DFT results

| Crystal | Space group | System | Method | Remark | Result | measured |
|---|---|---|---|---|---|---|
| Hf2SnO | Cc | - | r2SCAN | - | density of states within about 0.2 eV of the Fermi level 0.235 states/eV per atom; shear modulus (Hill average) 49.97 GPa; Young's modulus (Hill average) 133.5 GPa; Poisson's ratio (Hill average) 0.336; longitudinal speed of sound in a polycrystal 4.243 km/s; transverse speed of sound in a polycrystal 2.110 km/s | - |
| K2SeF2Cl4 | I4/mmm | - | SevenNet-l3i5 (machine-learned potential) | - | volume 25 Å³ per atom | - |
| Sb2B2P3As | P3m1 | - | PBEsol | - | bulk modulus 74 GPa | - |
| Hg2Zn3Te5 | I-4m2 | +1.5% biaxial strain in the (001) plane | Stillinger-Weber (force field) | - | volume 31 Å³ per atom | - |
| monoclinic Cu2SiS3 | Cc | +3.6% shear strain between [100] and [010] | r2SCAN+D3(BJ)-ATM | - | electron effective mass 0.28 electron masses | - |
| WTiS2Se2 | P3m1 | - | SCAN | - | theoretical band gap 0.0 eV | - |
| TlAuSe | Cmcm | on the lattice of KAuSe | r2SCAN | doubtful | hole mass (harmonic mean over directions) 0.591 m_e | - |
| TiMo2TaTe8 | P-6m2 | - | HSE06 | doubtful: it includes the strain energy of another functional's geometry | formation energy -0.4 eV per atom | - |
| CeGa | Cmcm | +2% biaxial strain in the (001) plane | rMS-RPBEl | - | density of states within about 0.2 eV of the Fermi level 1.895 states/eV per atom; mean Fermi velocity 1.075 10⁵ m/s; spin polarisation near the Fermi level 68.75 %; largest spin moment on one atom 0.833 μB | - |
| Sc2GeO4 | Fd-3m | at 12 GPa | HSE06 | - | lattice constant a 8.818 Å; density 4.389 g/cm³; mean distance to the nearest neighbour 2.094 Å; shortest distance from Sc to its first shell of neighbours 2.089 Å; longest distance from Sc to its first shell of neighbours 2.089 Å; change in volume -6.992 % | - |
| CsCoBr3 | P63/mmc | - | r2SCAN | - | formation energy -1.4 eV per atom | - |
| LuCr2Ga2 | I4/mmm | - | r2SCAN | - | density of states within about 0.2 eV of the Fermi level 0.493 states/eV per atom; largest spin moment on one atom 3.192 μB | - |
| HfNi4Au | F-43m | - | HSE06 | - | theoretical band gap 0.0 eV | - |
| Ti2Cu3 | P4/nmm | - | EAM (force field) | doubtful: it relaxed to a cell whose proportions differ from the given one's by over 8% | volume 14 Å³ per atom | volume = 13.67 Å³/atom (diffraction) |
| L12 VPt3 | - | - | MEAM (force field) | - | longitudinal speed of sound in a polycrystal 4.639 km/s; transverse speed of sound in a polycrystal 2.123 km/s; elastic Debye temperature 292.5 K | - |
| InSeCl7 | P1 | at 1 GPa | HSE06+D3 | - | longest distance from In to its first shell of neighbours 2.390 Å; change in volume -8.979 % | - |
| CrNiGe | P63/mmc | - | PBEsol | not the ground state | density of states within about 0.2 eV of the Fermi level 0.764 states/eV per atom; spin polarisation near the Fermi level -1.75 %; largest spin moment on one atom 1.709 μB; magnetocrystalline anisotropy (positive for an easy axis) 0.008 meV/atom; magnetocrystalline anisotropy per volume (positive for an easy axis) 0.104 MJ/m³; orbital moment of the most magnetic element -0.009 μB | - |
| AuAlSiSe4 | I-4 | - | HISS | - | theoretical band gap 2.7 eV | - |
| SnBi4S7 | Cm | -3% uniaxial strain along [100] | PBEsol | doubtful: the gap is so narrow that the bands may be inverted | electron effective mass 0.19 electron masses | - |
| C5H9Br4Hg2NO2 | P1 | on the lattice of C5H9Cl4Hg2NO2 | GAM | - | theoretical band gap 2.8 eV | - |
| SrLi2InGe | I4mm | - | PET-OMAD-S (machine-learned potential) | - | shear modulus (Hill average) 15.02 GPa; Young's modulus (Hill average) 38.23 GPa; elastic constant C11 43.21 GPa; elastic constant C12 22.38 GPa; elastic constant C13 23.37 GPa; elastic constant C33 31.22 GPa | - |
| RbTlSc2Te4 | P-6m2 | - | SevenNet-0 (machine-learned potential) | - | lowest optical phonon at the zone centre (negative if imaginary) 24.22 cm⁻¹ | - |
| Hf2TiSe4Te2 | C2/m | - | r2SCAN+D3(BJ) | - | lattice constant a 14.67 Å; lattice constant b 3.747 Å; lattice constant c 8.988 Å; density 6.878 g/cm³; mean distance to the nearest neighbour 2.656 Å; β of the conventional cell 107.4 ° | - |
| ZnAl2O4 spinel | Fd-3m | - | r2SCAN | - | volume 9 Å³ per atom | volume = 9.46 Å³/atom (diffraction) |